First-principles data

forsterite (Mg2SiO4) (#62) | HSE06 | lattice parameter along the a axis 10.210 angstrom | b-axis length 5.982 angstrom | unit-cell edge length c 4.751 angstrom [experiment: a = 10.207, b = 5.98, c = 4.756 Å (298 K, diffraction, on the paper's own axes)]
Ni3 S2 (#155) | revPBE | volume 13.8 Å³/atom [experiment: volume 13.60 Å³/atom (diffraction)]
Cl4 Ta1 (#12) | r2SCANh | lattice parameter along the a axis 12.251 angstrom | b-axis length 6.775 angstrom | unit-cell edge length c 8.409 angstrom | angle between the a and c axes 131.31 degrees [experiment: a = 11.898, b = 6.775, c = 8.145 Å (diffraction cell quoted from ICSD 402406, on the paper's own axes)]
rocksalt LaS (#225) | PBE0 | rigidity modulus μ of the isotropic aggregate 42.1 GPa | polycrystalline elastic modulus E 109 GPa | isotropic Poisson's ratio 0.293 | elastic stiffness constant C11 204 GPa | elastic stiffness constant C12 29.6 GPa | elastic stiffness constant C13 29.6 GPa
dolomite CaMg(CO3)2 (R-3) | r²SCAN | lattice parameter along the a axis 4.813 angstrom | unit-cell edge length c 15.980 angstrom [experiment: a = 4.803, c = 15.984 Å (dolomite)]
CsCl-type TlCl | r2SCAN-L | volume 28.5 Å³/atom [experiment: volume 29.68 Å³/atom (diffraction)]
bismuthinite (Bi2S3), on the r2SCAN+rVV10 structure | CAM-B3LYP | theoretical minimum direct energy gap 4.39 eV [experiment: Bi2S3 (Pnma): smallest direct gap 1.7 eV (electrodeposited film)]
skutterudite CeFe4P12 | BEEF-vdW | rigidity modulus μ of the isotropic aggregate 131 GPa | polycrystalline elastic modulus E 306 GPa | isotropic Poisson's ratio 0.165 | elastic stiffness constant C11 339 GPa | elastic stiffness constant C12 59.5 GPa | elastic stiffness constant C13 59.5 GPa
Bi4 O12 Si3 (#220) | r2SCAN0 (remark: of the electrons alone, at long wavelengths) | index of refraction (n) 1.89 | double refraction 0.000 [experiment: refractive index 2.05 (at 589 nm)]
L21 Co2TiGa | PBEsol | magnetic moment per atom 0.25 μ_B/atom [experiment: saturation moment per atom 0.2 μB (L2_1)]
AuSe (C2/m) | revPBE (remark: it relaxed far from the starting structure) | lattice parameter along the a axis 15.246 angstrom | b-axis length 3.764 angstrom | unit-cell edge length c 6.495 angstrom | angle between the a and c axes 94.25 degrees [experiment: a = 8.363 Å (powder X-ray diffraction, on the paper's own axes)]
Ba2YCu3O7 (Pmmm) | LDA | formation energy -2.15 eV/atom [experiment: formation enthalpy -2660 kJ/mol (solution calorimetry)]
Ba1 Fe1 O10 Si4 (#130) | rVV10 | lattice parameter along the a axis 7.590 angstrom | unit-cell edge length c 16.264 angstrom [experiment: a = 7.495, c = 16.05 Å (gillespite, X-ray diffraction)]
CdCl2-type NiCl2 (#166) | PBE0 | theoretical bandgap energy 5.02 eV [experiment: band gap 4.7 eV]
O2 Sr1 (#139) | PBE0 | volume 13.9 Å³/atom [experiment: volume 13.76 Å³/atom (diffraction)]
Fe1 Ge2 (#140) | revPBE | spin moment per Fe atom 1.62 μ_B [experiment: ordered moment 1.2 μB (for Fe)]
huntite-type YAl3(BO3)4 | r2SCANh | elastic stiffness constant C33 281 GPa | elastic stiffness constant C44 77.3 GPa | elastic stiffness constant C66 104 GPa [experiment: C33 270.9 GPa (295 K, ultrasonic pulse-echo), C44 74.9 GPa (295 K, ultrasonic pulse-echo)]
zincblende CuCl | r2SCAN0 | formation energy -0.78 eV/atom [experiment: formation enthalpy -137.3 kJ/mol, or -0.7115 eV/atom (298 K)]
Al2 Be3 O18 Si6 (#192) | HSE06+D3 | elastic stiffness constant C33 293 GPa | elastic stiffness constant C44 65.3 GPa | elastic stiffness constant C66 90.4 GPa [experiment: C33 277.6 GPa (beryl, single crystal, 298 K), C44 65.3 GPa (beryl, single crystal, 298 K), C66 91 GPa (beryl, single crystal, adiabatic)]
polydymite (Ni3S4) | rVV10 | magnetic moment per atom 0.00 μ_B/atom
h-YMnO3 (#185) | revPBE+D3 | theoretical bandgap energy 0.65 eV [experiment: optical gap 1.28 eV (hexagonal, single crystal, 298 K, absorption edge)]
Mn1 P1 S3 (#12) | r²SCAN | theoretical bandgap energy 2.01 eV [experiment: optical gap 2.94 eV (with localised transitions between d levels at lower energies, at 5 K)]
Hf2InC MAX phase | optB88-vdW | volume 17.7 Å³/atom
Ti2GaN MAX phase | SCAN | rigidity modulus μ of the isotropic aggregate 120 GPa | polycrystalline elastic modulus E 294 GPa | isotropic Poisson's ratio 0.221 | elastic stiffness constant C11 331 GPa | elastic stiffness constant C12 86.8 GPa | elastic stiffness constant C13 110 GPa